Calculated properties

compound & space group & system & measured & theory & theoretical Eg (direct) [eV] \\
\hline
Sn₃GeO₈ & #3 & - & - & HSE06@PBE & 3.041 \\
ilmenite-type ZnSnO₃ & #148 & - & optical gap = 3.7 eV (at an unstated temperature, by optical absorption) & HSE06@PBE & 3.095 \\
theta-Al2O3 & C2/m & - & Al2O3 (hR10, R-3c): band gap = 8.7 eV (ceramic, >99% purity) & HSE06@PBE & 7.021 \\
SrMg₂Bi₂ & #164 & - & - & PBE0@PBE & 1.739 \\
Pb2GeSTe2 & P3m1 & - & - & HSE06@PBE & 0.838 \\
LaYNb2O8 & P2 & -0.75% biaxial strain in the (100) plane & - & PBEsol & 3.615 \\
Li₂MgGeO₄ & #12 & - & Li2MgGeO4 (orthorhombic Pmn2_1, Pmn21): band gap = 5.47 eV (powder, 300 K, diffuse reflectance spectroscopy) & PBEsol+D3(BJ) & 3.588 \\
cubic SrF2 & Fm-3m & -0.75% biaxial strain in the (001) plane & - & GW (G0W0@PBE) & 10.40 \\